{"formula": "ordered Cd0.5Zn0.5Te", "sg": "P-4m2", "xc": "AFQMC on the volume (with the RPA's size correction and r2SCAN's curve)", "volume from auxiliary-field quantum Monte Carlo [Å³/atom]": 31.21, "bulk modulus K calculated with AFQMC [GPa]": 48}
{"formula": "Ba2LaO6U", "sg": "P21/c", "xc": "DFT (r2SCAN)", "modulus of elasticity in shear [GPa]": 48, "modulus of elasticity [GPa]": 127}
{"formula": "Ba2HgO4Pd", "sg": "P4/mmm", "xc": "DFT (r2SCAN)", "cell volume per atom [Å³/atom]": 19}
{"formula": "EuTiO3", "sg": "Pm-3m", "xc": "DFT (PBE)", "K0 [GPa]": 177, "measured": "bulk modulus 180.9 GPa (cubic perovskite, powder, 300 K, high-pressure x-ray diffraction)"}
{"formula": "CaSiZn", "sg": "Pnma", "xc": "LAK", "enthalpy of formation [eV per atom]": -0.4}
{"formula": "K3AgAu2Bi2", "sg": "C2/m", "xc": "r2SCAN+rVV10", "enthalpy of formation [eV per atom]": -0.4}
{"formula": "BrS2Tl5", "sg": "P3m1", "xc": "r2SCAN+rVV10", "enthalpy of formation [eV per atom]": -0.5}
{"formula": "BBe2O6P", "sg": "P21", "xc": "DFT (r2SCAN)", "cell volume per atom [Å³/atom]": 8}
{"formula": "BaCdO2", "sg": "P3121", "xc": "r2SCAN+rVV10", "modulus of elasticity in shear [GPa]": 14.8, "modulus of elasticity [GPa]": 41.7}
{"formula": "Pd2Ra", "sg": "Fd-3m", "xc": "DFT (r2SCAN)", "cell volume per atom [Å³/atom]": 23}
{"formula": "Cu2Mn3O8", "sg": "C2/m", "case": "compare: mixture", "xc": "DFT (LDA)", "LDA equilibrium volume [Å³/atom]": 9.41, "formation energy in the local density approximation [eV per atom]": -1.555, "largest magnetic moment on any atom from DFT-LDA [μB]": 2.21, "measured": "volume 10.04 Å³/atom (diffraction)"}
{"formula": "BCoNb", "sg": "P4/nmm", "xc": "DFT (r2SCAN)", "crystal density [g/cm³]": 8.17, "ΔE vs. competing phases [meV per atom]": 96, "E_coh [eV per atom]": 6.25, "Fermi-level density of states [per eV per atom]": 0.75}
{"formula": "NaVP2S6", "sg": "Fdd2", "xc": "DFT (r2SCAN)", "crystal density [g/cm³]": 2.28, "ΔE vs. competing phases [meV per atom]": -19, "E_coh [eV per atom]": 3.79}
{"formula": "Ga2(BO3)F3", "sg": "R32", "xc": "r2SCAN0", "cell volume per atom [Å³/atom]": 9}
{"formula": "CuZnZr", "sg": "Imma", "case": "compare: structure", "xc": "PBEsol against the same structure", "PBEsol energy above the lower-energy polymorph reported for this attempt [meV per atom]": 53}
{"formula": "TiOF2 (titanyl fluoride)", "sg": "P3121", "xc": "r2SCAN+rVV10", "cell volume per atom [Å³/atom]": 14}
{"formula": "MnWO4", "sg": "P2/c", "xc": "r2SCAN+rVV10", "crystal density [g/cm³]": 7.43, "ΔE vs. competing phases [meV per atom]": -100, "E_coh [eV per atom]": 6.22, "measured": "density 7.2 g/cm³ (huebnerite, mineral, from specific gravity)"}
{"formula": "ilmenite-type CoMnO3", "xc": "PBE+U", "largest site-resolved magnetic moment [μB]": 2.79, "magnetization [T]": 0.00, "energy gain of the FM state over the most stable alternative spin configuration [meV per magnetic atom]": -23, "measured": "saturation magnetisation 0.161 T (ilmenite, 298 K)"}
{"formula": "BaZrF6", "sg": "Cmme", "xc": "DFT (r2SCAN)", "crystal density [g/cm³]": 4.74, "ΔE vs. competing phases [meV per atom]": 9, "E_coh [eV per atom]": 5.77}
{"formula": "Co3Cs2O6", "sg": "P1", "xc": "r2SCAN+U", "crystal density [g/cm³]": 4.55, "ΔE vs. competing phases [meV per atom]": 129}
{"formula": "C3Cl3FS2", "sg": "P-1", "xc": "r2SCAN+D4", "cell volume per atom [Å³/atom]": 19}
{"formula": "ClMg2P", "sg": "R-3m", "xc": "r2SCAN+rVV10", "crystal density [g/cm³]": 2.40, "ΔE vs. competing phases [meV per atom]": 114, "E_coh [eV per atom]": 3.35}
{"formula": "AgVF6", "sg": "R-3", "xc": "r2SCAN+rVV10", "net magnetic moment μ [Bohr magnetons per atom]": 0.0}
{"formula": "chalcopyrite CGSe", "sg": "I-42d", "xc": "r2SCAN+rVV10", "energy to release solid Se [eV per Se atom]": 0.89, "mass fraction released as Se in the first step [%]": 33.9}
{"formula": "H3NTb2", "sg": "Pn-3m", "xc": "DFT (PBE)", "modulus of elasticity in shear [GPa]": 61, "modulus of elasticity [GPa]": 152}
{"formula": "Co3F12Mn", "sg": "C2/c", "case": "element: Mn", "xc": "r2SCAN+U+V (U and V by linear response)", "maximum local magnetic moment (r2SCAN+U+V) [μB]": 3.32}
{"formula": "RbCdF3 (rubidium trifluorocadmate)", "sg": "Pm-3m", "xc": "hybrid DFT (HSE06)", "computed bandgap energy [eV]": 5.2}
{"formula": "HfLi2S3", "sg": "Immm", "xc": "rev-vdW-DF2", "crystal density [g/cm³]": 4.62}
{"formula": "Tl2SeO4", "sg": "C2", "xc": "r2SCAN+rVV10", "crystal density [g/cm³]": 7.25, "ΔE vs. competing phases [meV per atom]": -44, "E_coh [eV per atom]": 3.62, "measured": "Tl2SeO4 (Pnma): density 6.875 g/cm³"}
{"formula": "KI", "sg": "Fm-3m", "xc": "DFT (r2SCAN)", "cell volume per atom [Å³/atom]": 45, "measured": "volume 43.78 Å³/atom (diffraction)"}
{"formula": "Lu2Rh2O7", "sg": "Fd-3m", "case": "double counting: following, kelvin: 600", "xc": "PBEsol+DMFT at 600 K, paramagnetic", "paramagnetic DMFT band gap [eV]": 0.0, "DMFT quasiparticle mass enhancement m*/mb": 2.3, "electronic specific heat coefficient γ per formula unit from dynamical mean-field theory [mJ/(mol K²)]": 84.3, "largest long-lived local moment along one axis in paramagnetic DMFT [μB]": 0.7, "maximum DMFT instantaneous local moment √⟨m_z²⟩ [μB]": 1.45}
{"formula": "Ga2Hf6Ni", "sg": "P-62m", "xc": "DFT (r2SCAN)", "enthalpy of formation [eV per atom]": -0.4}